Calculated properties

formula & symmetry & case & method & remark & result & experimental value \\
\hline
rutile SnO$_{2}$ & - & (001) slab, thickness t = 4.8 Å & GGA-PBEsol & - & mean nearest-neighbor separation 1.970 Å; slab thickness between the outermost nuclei 3.395 Å; minimum interatomic distance 1.955 Å & - \\
Cd$_{2}$SeTe & P3m1 & (11$\bar{2}$0) slab, thickness t = 6.7 Å & SCAN & doubtful: it includes the strain energy of another functional's geometry & E$_{surf}$ 0.28 J m-2 & - \\
SiO$_{2}$ & - & (110) slab, thickness of about 12 Å, with substitution of the outermost O by Se & GGA-PBE & - & mean nearest-neighbor separation 1.826 Å; separation of the outermost nuclei along the surface normal 13.26 Å; nearest-neighbor distance between a substituted site and the rest of the film 2.401 Å & - \\
Ge$_{6}$Se$_{7}$S$_{5}$ & P1 & - & PBEsol+D3(BJ) & doubtful: it includes the strain energy of another functional's geometry & formation energy referenced to the Fdd2 phases of GeSe$_{2}$ and GeS$_{2}$ -2.075 meV atom⁻¹ & - \\
In$_{4}$GaAs$_{5}$ & R3m & phosphorus incorporated on the arsenic sublattice (site 3 of 5), site fraction 1/20 & GGA-PBEsol & - & cell parameter a 4.243 Å; unit-cell edge length c 51.98 Å; doped-site bond distance d$_{avg}$, averaged over the 4 nearest neighbours 2.512 Å; relative change in mean atomic volume -0.525 % & - \\
Al & - & (110) slab, thickness of about 10 Å, with substitution of the outermost Al by Co & GGA-PBEsol & - & workfunction 4.66 eV & - \\
ZnCdTe$_{2}$ & P$\bar{4}$m2 & - & B3LYP & doubtful: it includes the strain energy of another functional's geometry & formation energy referenced to the F$\bar{4}$3m phases of CdTe and ZnTe 11.01 meV atom⁻¹ & - \\
HfZrBr$_{8}$ & P2 & sulfur incorporated on the bromine sublattice (site 2 of 4), site fraction 1/32 & PBE+D3(BJ) & - & substitution energy 2.35 eV & - \\
CoBi$_{2}$SnO$_{6}$ & R3 & - & HSE & doubtful & calculated largest energy gap near the Fermi level 3.037 eV & - \\
Cs$_{2}$YAsSe & P$\bar{6}$m2 & - & GGA-PBEsol & - & average volume per atom 42.6 A^3/atom & - \\
CdSn$_{2}$O$_{3}$ & C2/m & (100) slab, thickness t = 13.7 Å & vdW-DF-C09 & - & calculated min. direct gap 1.245 eV & - \\
alpha-Ga2O3 & R-3c & neutral O vacancy, 40-atom cell & HSE06@PBE & - & calculated largest energy gap near the Fermi level 3.384 eV; calculated E$_{gap}$ (HOMO-LUMO) 3.384 eV & undoped Ga2O3 (α, corundum, R-3c): band gap 5.1 eV \\
monoclinic WO3 & P21/c & - & GGA-PBE & - & cell parameter a 7.737 Å; unit-cell parameter b 7.553 Å; unit-cell edge length c 7.858 Å & a = 7.297, b = 7.528, c = 7.68 Å (monoclinic, powder, P21/n setting, XRD Rietveld refinement, on the paper's own axes) \\
Si$_{2}$CGe & R3m & neutral carbon antisite on the germanium site (site 1 of 2), 32-atom cell, chemical potentials of the pure elements & DFT-LDA & doubtful: it includes the strain energy of another functional's geometry & defect formation enthalpy ΔH$_{f}$ -0.67 eV & - \\
Bi$_{2}$Sb$_{2}$STe$_{5}$ & Pm & atomically thin sheet, 1L & DFT-LDA & doubtful & electron affinity χ 4.82 eV & - \\
zinc-blende AlP & F-43m & (110) surface, 15.5 Å film & revPBE+D3(BJ) & - & valence band maximum below the vacuum level 5.76 eV & - \\
cubic perovskite caesium cadmium fluoride & - & - & AM05 & - & calculated largest energy gap near the Fermi level 3.310 eV; calculated E$_{gap}$ (HOMO-LUMO) 3.310 eV & - \\
GeC$_{5}$ & P3m1 & (11$\bar{2}$0) slab, thickness t = 5.5 Å & HSE03 & - & valence band maximum below the vacuum level 5.06 eV & - \\
fcc Fe & - & - & MACE-MPA-0 (machine-learned potential) & not the ground state & average volume per atom 10.3 A^3/atom & volume 11.89 Å³/atom (diffraction) \\
ZrSnSe3S & - & sheet & DFT-LDA & doubtful: it includes the strain energy of another functional's geometry & mixing enthalpy ΔH$_{mix}$ with respect to ZrSnS$_{4}$ and ZrSnSe$_{4}$ in the same 2D structure -5.551 meV atom⁻¹ & - \\
AuAg$_{3}$ & Pmmn & (001) slab, thickness t = 10.0 Å & GGA-PBEsol & - & mean nearest-neighbor separation 2.819 Å; slab thickness between the outermost nuclei 8.723 Å; minimum interatomic distance 2.778 Å & - \\
B20 NiSi & P213 & Pt substituting for Ni, 1 in 16 & GGA-PBE & doubtful: it includes the strain energy of another functional's geometry & substitution energy 0.34 eV & - \\
Bi$_{4}$S$_{3}$Te$_{3}$ & Cm & atomically thin sheet, 2 layers thick & DFT-LDA & doubtful & valence band maximum below the vacuum level 4.86 eV & - \\
PbSi5C6 & P3m1 & N substituting for C (site 6 of 6), 16.7% N & GGA-PBEsol & - & calculated E$_{gap}$ (HOMO-LUMO) 0.000 eV & - \\
CsHg2 & Fd-3m & Ba substituting for Cs, 1 in 8 & optB88-vdW & doubtful: it includes the strain energy of another functional's geometry & substitution energy -0.39 eV & - \\
RuGe & Pm$\bar{3}$m & (110) slab, thickness t = 12.9 Å & GGA-PBE & - & mean nearest-neighbor separation 2.582 Å; slab thickness between the outermost nuclei 10.93 Å; minimum interatomic distance 2.525 Å & - \\
Co$_{3}$Ir & Pm$\bar{3}$m & - & PET-OMat-S (machine-learned potential) & - & ΔE$_{mix}$ vs. Fm$\bar{3}$m Ir and Fm$\bar{3}$m Co 36.74 meV atom⁻¹ & - \\
Al$_{3}$InGaAs$_{5}$ & Pm & - & HSE & doubtful: it includes the strain energy of another functional's geometry & formation energy referenced to the Cm phases of In$_{4}$GaAs$_{5}$ and Al$_{4}$GaAs$_{5}$ 5.390 meV atom⁻¹ & - \\
Sb$_{4}$SSe$_{2}$Te$_{3}$ & - & bismuth incorporated on the selenium sublattice (6-fold site) in a sheet, site fraction 1/4 & HSE & doubtful & calculated largest energy gap near the Fermi level 0.652 eV; net μ$_{spin}$ per cell 0.497 μ_B; largest on-site spin moment 0.103 μ_B & - \\
Sc3Al2N5 & I4/mmm & (110) surface, 8.7 Å film & GGA-PBE & doubtful: it includes the strain energy of another functional's geometry & E$_{surf}$ 0.97 J m-2 & - \\
Cu$_{2}$GaBSe$_{4}$ & I$\bar{4}$ & - & MACE-MPA-0 (machine-learned potential) & - & C$_{44}$ 39.06 GPa & - \\
Li$_{2}$AgP & P6$_{3}$/mmc & - & PET-OMat-S (machine-learned potential) & - & softest optical mode frequency at q = 0 (negative if unstable) 45.21 cm⁻¹ & - \\